{"compound": "Ge5Si3", "space_group": "P3m1", "system": "+1% uniaxial strain along [11-20]", "method": "PBE", "average transverse strain [%]": -0.181}
{"compound": "trigonal LaLuO₃", "space_group": "#156", "method": "MACE-MPA-0+D3(BJ) (machine-learned potential)", "volume per atom [Å3/atom]": 14}
{"compound": "GaSbSe2Te", "system": "sheet", "method": "HSE06@PBE", "calculated minimum direct band gap [eV]": 1.267}
{"compound": "cubic La₄Al₃FeO₁₂", "space_group": "#229", "system": "biaxially strained by +1.2% in the (001) plane", "method": "HSEsol", "largest atomic spin magnetic moment [Bohr magnetons]": 0.959}
{"compound": "wolframite-type ZnWO₄", "method": "PBE0@PBE", "calculated bandgap [eV]": 5.3}
{"compound": "Nb6BC3", "space_group": "Amm2", "method": "r2SCAN", "E_f [eV per atom]": -0.4}
{"compound": "Ge2V2Te5", "space_group": "P-3m1", "method": "rVV10", "lowest optical phonon frequency at Γ (imaginary shown as negative) [cm^-1]": -44.00}
{"compound": "trigonal In₂NP", "space_group": "#156", "method": "revPBE", "electronic DOS in a window of about ±0.2 eV centered on the Fermi energy [states/eV per atom]": 0.120}
{"compound": "GeSiO4", "space_group": "Cmmm", "system": "+2% biaxial strain in the (001) plane", "method": "mBJ", "directional harmonic mean hole mass ⟨1/m_h*⟩⁻¹ [mₑ]": 1.532}
{"compound": "tetragonal Ti₂Ru₃RhAl₂", "space_group": "#123", "system": "biaxially strained by -2% in the (001) plane", "method": "PBE", "calculated bandgap [eV]": 0.0}
{"compound": "rhombohedral Li₂NbOsO₆", "space_group": "#146", "method": "PBE", "volume per atom [Å3/atom]": 11}
{"compound": "cubic Ta₂MoLi", "space_group": "#225", "system": "lattice fixed to that of Ta₂MoZn", "method": "PBE", "remark": "without LO-TO splitting", "maximum zone-center phonon frequency (no LO-TO splitting) [cm^-1]": 446}
{"compound": "SrMg2Bi2", "space_group": "P-3m1", "system": "+2.4% uniaxial strain along [11-20], other dimensions held", "method": "PBEsol", "total energy per atom referenced to zero strain [meV atom⁻¹]": 3.492, "uniaxial normal stress (compression negative) [GPa]": 1.580}
{"compound": "monoclinic Ca₃Pb₃Nb₄S₁₆", "space_group": "#12", "method": "PET-OMAD-S (machine-learned potential)", "E_f [eV per atom]": -1.0}
{"compound": "monoclinic Ga₃AlAs₂P₂", "space_group": "#8", "method": "r2SCAN", "lowest optical phonon frequency at Γ (imaginary shown as negative) [cm^-1]": 70.77}
{"compound": "trigonal Ga₃AsSb₂", "space_group": "#156", "system": "biaxially strained by +3% in the (0001) plane", "method": "PBE+D3", "volume per atom [Å3/atom]": 29}
{"compound": "orthorhombic AgAl", "space_group": "#59", "system": "biaxially strained by -1.2% in the (010) plane", "method": "PET-MAD-S 1.6 (machine-learned potential)", "total energy per atom referenced to zero strain [meV atom⁻¹]": 1.940, "direction-averaged in-plane stress σ_ip (positive for tension) [GPa]": -1.558}
{"compound": "In5AlAs6", "space_group": "Cm", "system": "-1.5% uniaxial strain along [100]", "method": "PET-OMat-S (machine-learned potential)", "volume per atom [Å3/atom]": 28}
{"compound": "cubic ScGe₂TaO₆", "space_group": "#225", "system": "4.5 GPa", "method": "PBE", "remark": "doubtful", "directional harmonic mean hole mass ⟨1/m_h*⟩⁻¹ [mₑ]": 1.592}
{"compound": "tetragonal RuNiAl₂", "space_group": "#123", "method": "SevenNet-l3i5 (machine-learned potential)", "compression modulus [GPa]": 173}
{"compound": "orthorhombic Ba₃HfTi₂O₉", "space_group": "#25", "system": "biaxially strained by -1.2% in the (100) plane", "method": "PET-OMat-S (machine-learned potential)", "total energy per atom referenced to zero strain [meV atom⁻¹]": 3.323, "direction-averaged in-plane stress σ_ip (positive for tension) [GPa]": -3.244}
{"compound": "orthorhombic BaSrZr₂O₆", "space_group": "#38", "system": "biaxially strained by -3% in the (010) plane", "method": "PBE", "volume per atom [Å3/atom]": 14}
{"compound": "LiNbO3-type MgSiO₃", "system": "biaxially strained by -1.2% in the (0001) plane", "method": "MACE-MPA-0 (machine-learned potential)", "volume per atom [Å3/atom]": 9, "observed": "unstrained MgSiO3 (Pbca): volume 10.39 Å³/atom (diffraction)"}
{"compound": "monoclinic Sc₇GaN₈", "space_group": "#10", "method": "PBE", "E_f [eV per atom]": -1.7}
{"compound": "rhombohedral Na₂Li₂OTe", "space_group": "#166", "method": "PBEsol", "lattice constant a [Å]": 4.461, "unit-cell parameter c [Å]": 21.12, "ρ_calc [g/cc]": 2.785, "nearest-neighbor distance averaged over all atoms [Å]": 2.466}
{"compound": "trigonal Co₄Cu₃Al₇", "space_group": "#156", "method": "PBE", "electronic DOS in a window of about ±0.4 eV centered on the Fermi energy [states/eV per atom]": 0.633, "electron spin polarization in an energy window around E_F [%]": -30.77, "largest atomic spin magnetic moment [Bohr magnetons]": 1.182}
{"compound": "hexagonal Y₂O₃", "space_group": "#164", "method": "PBE", "directional harmonic mean hole mass ⟨1/m_h*⟩⁻¹ [mₑ]": 0.913}
{"compound": "orthorhombic Cr₂OSCl₂", "space_group": "#25", "method": "r²SCAN+rVV10", "E_f [eV per atom]": -1.5}
{"compound": "GeBiSbTe4", "space_group": "I-4m2", "method": "PET-OMat-S (machine-learned potential)", "volume per atom [Å3/atom]": 33}
{"compound": "rhombohedral Na₂NbPO₆", "space_group": "#155", "method": "MACE-MPA-0+D3(BJ) (machine-learned potential)", "lowest optical phonon frequency at Γ (imaginary shown as negative) [cm^-1]": -230.5}
{"compound": "paraelectric LiNbO₃", "method": "LDA", "calculated minimum direct band gap [eV]": 2.496, "observed": "LiNbO3 (R3c): smallest direct gap 4.12 eV (optical absorption)"}
{"compound": "tetragonal CoPt₃AgCd₃", "space_group": "#99", "system": "lattice fixed to that of CoAu₃AgCd₃", "method": "PBE", "nearest-neighbor distance averaged over all atoms [Å]": 2.801, "⟨d⟩ from the Pt site to its 12 NNs [Å]": 2.900}